DFT results

When trigonal Ag1 O8 Se2 Tl3 (P3̄m1, No. 164) is calculated with HSE06, the calculated band gap is 4.11 eV.

We ran r2SCAN on tetragonal Al1 Cu1 Zr2 (P4/mmm, No. 123) and found that its calculated band gap is 0.00 eV.

We ran HSE06 on monoclinic Cu1 F6 Ir1 (C2/c, No. 15) and found that its calculated band gap is 2.00 eV.

We ran r2SCAN on monoclinic Al1 La2 Zn2 (C2/m, No. 12) and found that its calculated band gap is 0.00 eV.

We ran HSE06 on CF-type calcium monoaluminate and found that its calculated band gap is 6.75 eV.

We ran HSE06 on KLaZnS3 (Pnma) and found that its calculated band gap is 3.35 eV.

We ran HSE06 on CrTi2O5 (P-1) and found that its calculated band gap is 1.62 eV.

When monoclinic Br2 I4 Ti1 Tl2 (C2/m, No. 12) is calculated with r2SCAN+rVV10, the calculated band gap is 1.02 eV.

We ran r2SCAN+U on hexagonal Ag1 Cu1 Fe2 O4 (P6̄m2, No. 187) and found that its calculated band gap is 1.05 eV.

We ran HSE06 on tetragonal Cl1 F5 Tc1 Tl2 (I4mm, No. 107) and found that its calculated band gap is 3.88 eV.

When LiGa(SeO3)2 (I-42d) is calculated with r2SCAN, the calculated band gap is 5.06 eV.

When C15H17N3O (P-1) is calculated with HSE06, the calculated band gap is 3.58 eV.

When tetragonal Al1 Ga1 S4 Sr1 (P4/nbm, No. 125) is calculated with HSE06, the calculated band gap is 3.74 eV.

Measurements on CoS2 (Pa-3) find a band gap of 0 eV (a metal, no gap). When orthorhombic cobalt disulphide (CoS₂) (Pnma, No. 62) is calculated with r2SCAN, the calculated band gap is 0.13 eV.

We ran HSE06 on orthorhombic Ca1 Mg1 P2 Sr1 (Cmc2₁, No. 36) and found that its calculated band gap is 1.76 eV.

When Sr2Ta2O7 (Cmcm) is measured, the band gap is 4.6 eV. When Sr2Ta2O7 (Cmcm) is calculated with HSE06, the calculated band gap is 4.46 eV.

When CsRb3Tl2F6 (C2/m) is calculated with r2SCAN, the calculated band gap is 4.46 eV.

When orthorhombic strontium orthogermanate (Sr₂GeO₄) (Ama2, No. 40) is calculated with GW (G0W0 from r2SCAN), the calculated band gap is 5.95 eV.

When hexagonal ordered NpBr₁.₅Cl₁.₅ (P6̄, No. 174) is calculated with HSE06, the calculated band gap is 3.68 eV.

When V4O3F5 (Cm) is calculated with r2SCAN+U, the calculated band gap is 0.39 eV.

We ran GW (G0W0 from r2SCAN) on Mg2Mo3O8 (P63mc) and found that its calculated band gap is 3.11 eV.

When monoclinic O6 Re2 Sb1 (C2/c, No. 15) is calculated with HSE06, the calculated band gap is 0.00 eV.

When triclinic Ce1 Cl8 Cu2 K1 (P1̄, No. 2) is calculated with HSE06, the calculated band gap is 0.80 eV.

We ran HSE06 on AgGaO(SO4) (C2/c) and found that its calculated band gap is 3.93 eV.

When tetragonal Br2 Cs3 I3 Tl2 (I4/mmm, No. 139) is calculated with HSE06, the calculated band gap is 3.68 eV.

We ran HSE06 on triclinic Ni1 O7 P2 Zn1 (P1̄, No. 2) and found that its calculated band gap is 5.08 eV.

We ran r2SCAN+U on orthorhombic calcium ferrate(IV) (CaFeO₃) (Imma, No. 74) and found that its calculated band gap is 0.00 eV.

We ran r2SCAN on tetragonal Bi2 In1 P2 Pd7 (I4/mmm, No. 139) and found that its calculated band gap is 0.00 eV.

In experiments on BiPO4 (phase not stated), the optical gap is 4.2 eV (Tauc-type extrapolation, hydrothermal powder, UV-Vis diffuse reflectance). When tetragonal bismuth orthophosphate (BiPO₄) (I4₁/amd, No. 141) is calculated with HSE06, the calculated band gap is 5.89 eV.

When rhombohedral Bi1 La1 O6 Ra2 (R3̄, No. 148) is calculated with HSE06, the calculated band gap is 3.61 eV.

When RbAgTiCl6 (P312) is calculated with HSE06, the calculated band gap is 2.50 eV.

When monoclinic Cl2 Er1 O3 Rb1 Se1 (P2₁/c, No. 14) is calculated with HSE06 (remark: 4f levels left out), the calculated band gap is 5.95 eV.